{"formula": "L12 AuCu3", "sg": "Pm-3m", "case": "(311) surface, 5.6 Å film", "xc": "r2SCAN", "surface energy γ [J m⁻²]": 1.6}
{"formula": "Au3In3BiSb2", "sg": "P3m1", "case": "(11-20) surface, 4.6 Å film", "xc": "PBEsol", "surface energy γ [J m⁻²]": 0.5}
{"formula": "tetragonal Ir-Co-Ag-Cu compound IrCo3Ag3Cu", "sg": "P-4m2", "case": "neutral Ag_Ir, relative to the pure elements, supercell of 32 atoms", "xc": "SOGGA", "remark": "doubtful: it includes the strain energy of another functional's geometry", "formation energy [eV]": -0.8}
{"formula": "trigonal lithium rhodium sulfide LiRhS2", "sg": "P-3m1", "xc": "SCAN", "me* [m_0]": 0.60}
{"formula": "Sc9HfAl2", "sg": "P4/mmm", "xc": "r2SCAN-L", "electronic DOS in a window of about ±0.4 eV centered on the Fermi energy [states/eV per atom]": 1.325}
{"formula": "tetragonal Ta-Fe-Rh compound Ta4FeRh", "sg": "P4/mcc", "case": "(101) surface plane, 5.9 Å thick layer", "xc": "PBEsol", "surface energy γ [J m⁻²]": 2.9}
{"formula": "Co2Pt2Ni5", "sg": "C2/m", "case": "(001) surface, 10.8 Å film", "xc": "PBEsol+DMFT", "maximum PM-phase persistent d-shell moment [μB]": 1.760, "largest instantaneous d-electron local moment [μB]": 1.941}
{"formula": "tetragonal Mg-Ga compound MgGa2", "sg": "I4/mmm", "xc": "PET-OMat-S (machine-learned potential)", "volume [Å³ per atom]": 19, "experiment": "MgGa2 (P63/mmc): volume 19.01 Å³/atom (diffraction)"}